Crystal & Space group & System & Theory & Remark & ΔEf [eV atom⁻¹] & measured \\
\hline
C26H16Te2 & P2_1/c & - & MS0 & doubtful: it includes the strain energy of another functional's geometry & 0.01 & - \\
Ag1 Ba2 Mo1 O6 & C2/m & - & SCAN & doubtful: it includes the strain energy of another functional's geometry & -2.32 & - \\
Cr1 Cu2 Pd5 & I4/mmm & - & GGA-PBEsol & not the ground state & -0.07 & - \\
Ag1 Ba1 Cu1 Sb2 & P4/nmm & - & PET-MAD-S 1.6 (machine-learned potential) & - & -0.59 & - \\
Au3 Ti2 & Cmcm & - & BEEF-vdW & doubtful: it includes the strain energy of another functional's geometry & -0.32 & - \\
Al2 Bi3 Ga1 & P3m1 & - & r²SCAN & - & 0.01 & - \\
As4 In2 Sn1 Zn1 & I-42m & - & DFT-LDA & - & -0.18 & - \\
Cs2 Lu1 Sc1 Se4 & R-3m & - & GGA-PBEsol & - & -1.64 & - \\
Ir1 Mo4 Rh1 Ta1 W1 & Pmm2 & - & SOGGA & doubtful: it includes the strain energy of another functional's geometry & -0.09 & - \\
Mn4GaAl3 & Pmmm & spins ferromagnetic & r²SCAN & - & -0.29 & - \\
ordered In0.125Ga0.375Al0.5As & C2 & - & revTPSS & doubtful: it includes the strain energy of another functional's geometry & -0.35 & - \\
NbVBr6 & P-31m & - & MS0 & doubtful: it includes the strain energy of another functional's geometry & -1.15 & - \\
BaScCuS3 & Cmcm & - & GGA-PBEsol & - & -1.71 & - \\
B1 Pd2 & I4/mcm & - & GGA-PBEsol & - & -0.13 & - \\
Zn4STe3 & P3m1 & - & GAM & - & -0.35 & - \\
Al4N2PSb & Cm & - & r2SCAN+rVV10 & - & -0.18 & - \\
TiMo6Cr & Cmmm & - & SevenNet-0 (machine-learned potential) & - & -0.09 & - \\
Al1 Cu1 F6 & R-3 & - & r²SCAN & - & -2.73 & - \\
Al2 Cu3 La1 & P6/mmm & - & r2SCAN+rVV10 & doubtful: it includes the strain energy of another functional's geometry & -0.32 & - \\
In6BAsP2Sb4 & Cm & - & r²SCAN & - & -0.08 & - \\
Fe2 Ni1 Sn3 & Cmmm & - & GGA-PBEsol & - & -0.11 & - \\
Al6 Hf10 N1 & P-31m & - & r²SCAN & - & -0.57 & - \\
C1 O2 & P4_2/mnm & - & GGA-PBEsol & doubtful: it includes the strain energy of another functional's geometry & -1.26 & - \\
C2H6O2S & Cmcm & - & rVV10 & - & -0.50 & formation enthalpy -449.8 kJ/mol, or -0.4238 eV/atom (quoted from NIST WebBook) \\
ordered ZnS0.25Se0.75 & Pc & - & HSE & - & -0.88 & - \\
Nb2 S3 Se3 V1 & P3m1 & - & r2SCAN-L & doubtful: it includes the strain energy of another functional's geometry & -0.99 & - \\
CoMgIn3 & Pm-3m & - & GGA-PBEsol & - & 0.09 & - \\
S6 Sn1 Ta1 Zr1 & Cm & - & PET-MAD-S 1.6 (machine-learned potential) & doubtful: it includes the strain energy of another functional's geometry & -1.16 & - \\
Nb2Ru5Ni & Pmmm & - & PET-OMat-S (machine-learned potential) & - & -0.14 & - \\
Cs1 K1 Pd1 Se2 & Imm2 & - & SCAN & doubtful: it includes the strain energy of another functional's geometry & -1.03 & - \\
C3 Si1 V1 W1 & P3m1 & - & BLYP & doubtful: it includes the strain energy of another functional's geometry & 0.06 & - \\
Br1 H3 Pb2 & P-3m1 & - & HSE & doubtful: it includes the strain energy of another functional's geometry & 0.11 & - \\